First-principles data

L12 HfRh₃ was studied in SCAN, where its ΔHf equals -0.83 eV per atom. Within PBEsol, BeSO4 (I-4) is found to have an average volume per atom of 11.9 Å³ per atom. Measurements on it find a volume of 11.59 Å³/atom (diffraction). Ca3NSb (Pm-3m) (+2.4% uniaxial strain along [001]) was studied in PBE, where its energy relative to the unstrained structure equals 4.388 meV/atom and its uniaxial stress (tension positive) equals 2.496 GPa. Within HSE06@PBE, AlAs (on the lattice of AlP) is found to have a calculated band gap of 1.91 eV. In experiments on unstrained AlAs (cubic, F-43m), the band gap is 2.16 eV (indirect). Within WC, Nb is found to have a density of states within about 0.2 eV of the Fermi energy of 1.496 states/eV per atom and a mean Fermi speed of 5.694 10⁵ m/s. ordered Mg₀.₅Zn₀.₅Te (R3m) was studied in LDA, where its average volume per atom equals 29.5 Å³ per atom. Within LDA, Ba₂ClF₃ (Pn3̄m) (remark: doubtful) is found to have a harmonic mean of the directional hole effective masses of 2.461 mₑ. Within PBEsol, normal spinel Mg₂SnO₄ (remark: doubtful) is found to have a harmonic mean of the directional hole effective masses of 0.727 mₑ. Within PET-OMAD-S (machine-learned potential), hcp Mg (P63/mmc) (at 2 GPa) is found to have a shear modulus (VRH average) of 22.70 GPa, an isotropic Young's modulus in the Voigt–Reuss–Hill (VRH) scheme of 58.00 GPa, a c11 of 74.96 GPa, a c12 of 32.44 GPa, a c13 of 23.58 GPa and a c33 of 82.13 GPa. When Mg (P63/mmc) at ambient pressure is measured, the shear modulus is 17.4 GPa (300 K), the Young's modulus is 44.7 GPa, the C11 is 59.7 GPa (experimental value quoted from the AIP Handbook) and the C33 is 61.7 GPa (single crystal, 298 K, adiabatic, ultrasonic pulse). When Mg (hexagonal, P63/mmc) at ambient pressure is measured, the C12 is 25.7 GPa (single crystal, 298 K, adiabatic) and the C13 is 22 GPa (single crystal). IrCu (P6̄m2) was studied in PBEsol, where its Debye temperature (elastic) equals 345.2 K. ScGaAl₂N₄ (P4mm) was studied in PET-MAD-S 1.6 (machine-learned potential), where its shear modulus (VRH average) equals 171.8 GPa, its isotropic Young's modulus in the Voigt–Reuss–Hill (VRH) scheme equals 413.2 GPa, its c11 equals 505.8 GPa, its c12 equals 46.19 GPa, its c13 equals 149.8 GPa and its c33 equals 380.4 GPa. Within PBEsol, HfTiN2 (P-6m2) is found to have a density of 10.16 g/cm^3, an average nearest-neighbor distance of 2.168 angstrom, a lattice constant a of 3.031 angstrom, a unit-cell edge length c of 5.226 angstrom and a mean distance d_avg of the 6 nearest atoms from the Ti site of 2.152 angstrom. Within LDA, Mg₂TiSiO₆ (R3) is found to have an average volume per atom of 9.2 Å³ per atom. Within PBEsol, O3-NaRhO₂ (R3̄m) (-1.5% biaxial strain in the (0001) plane) is found to have an average volume per atom of 10.5 Å³ per atom. In experiments on unstrained NaRhO2 (R-3m), the volume is 10.75 Å³/atom (diffraction). CuAg₃I₄ (P4̄3m) was studied in PET-OMAD-S (machine-learned potential), where its K0 equals 36 GPa. RbScS₂ (R3̄m) was studied in PET-MAD-S 1.6 (machine-learned potential), where its average volume per atom equals 24.4 Å³ per atom. As measured, it has a volume of 23.98 Å³/atom (293 K, diffraction). Within PBEsol, CdSb₂O₆ (P3̄1m) (on the lattice of PbSb2O6) (remark: doubtful) is found to have a harmonic mean of the directional hole effective masses of 5.560 mₑ. rutile GeO2 (P42/mnm) (-0.75% biaxial strain in the (001) plane) was studied in PET-OMat-S+D3(BJ) (machine-learned potential), where its average volume per atom equals 9.5 Å³ per atom. When unstrained GeO2 (P42/mnm) is measured, the volume is 9.26 Å³/atom (diffraction). In (I4/mmm) (+2% uniaxial strain along [100]) was studied in AM05, where its average volume per atom equals 26.0 Å³ per atom. As measured, unstrained In (I4/mmm) has a volume of 25.49 Å³/atom (diffraction). Within PBE, ordered PbTe₀.₅S₀.₅ (P4/mmm) (remark: doubtful: the cell and its end members may not have kept one structure) is found to have a mixing enthalpy with respect to Fm3̄m PbTe and Fm3̄m PbS of 84.62 meV/atom. Within PBEsol, GaBP₂ (P4̄m2) is found to have a ΔHf of -0.21 eV per atom. Within PBEsol, AlB₂N₃ (I4̄m2) (+1.6% biaxial strain in the (001) plane) is found to have an electron band mass of 0.39 mₑ. epsilon-TaN (P6̄2m) (at 9 GPa) was studied in PBEsol, where its volume change equals -2.560 %. Mg₂Si (Fm3̄m) (-1.6% uniaxial strain along [111]) was studied in WC, where its energy relative to the unstrained structure equals 1.906 meV/atom and its uniaxial stress (tension positive) equals -1.778 GPa.